Simulation summary

## RuIrO4 (Cmmm, no. 65)
OFR2 results
V/N: 11 Å^3/atom

## Hf3Ti2S5Se5 (Cm, no. 8), -2% equibiaxial strain in (010)
rVV10 results
V/N: 22 Å^3/atom

## Ag4Zn5Al (P4/mmm, no. 123)
DFT-r2SCAN results
V/N: 16 Å^3/atom

## 51R-SiC (R3m), +3.6% uniaxial strain along [0001]
DFT-PBEsol results
V/N: 11 Å^3/atom
observed: unstrained SiC (51-layer polytype, R3m): volume = 10.34 Å³/atom (diffraction)

## Lu2Al3P3S3 (Pmm2)
PET-OMat-S (machine-learned potential) results
V/N: 25 Å^3/atom

## Ca2AsI (P3m1, no. 156)
PET-OMat-S+D3(BJ) (machine-learned potential) results
V/N: 33 Å^3/atom
observed: Ca2AsI (R-3m): volume = 31.10 Å³/atom (diffraction)

## FeCo2Ir2ZnGa2 (P4mm, no. 99)
HISS results
remark: doubtful
V/N: 13 Å^3/atom

## ZrPtSi (Pnma, no. 62), uniaxial strain ∥ [100]: +1.2%
optPBE-vdW results
V/N: 17 Å^3/atom
observed: unstrained ZrPtSi (Pnma): volume = 16.17 Å³/atom (295 K, diffraction)

## orthorhombic lanthanum tantalate
SevenNet-0+D3(BJ) (machine-learned potential) results
V/N: 14 Å^3/atom
observed: volume = 13.72 Å³/atom (diffraction)

## Cs3NaO8 (C2/m, no. 12)
DFT-r2SCAN results
V/N: 20 Å^3/atom

## Ni2B (I4/mcm), -0.5% uniaxial strain along [001]
DFT-r2SCAN results
V/N: 9 Å^3/atom
observed: unstrained Ni2B (I4/mcm): volume = 8.82 Å³/atom (diffraction)

## SmSc2O4Cl (P4/mmm, no. 123)
SevenNet-l3i5 (machine-learned potential) results
V/N: 16 Å^3/atom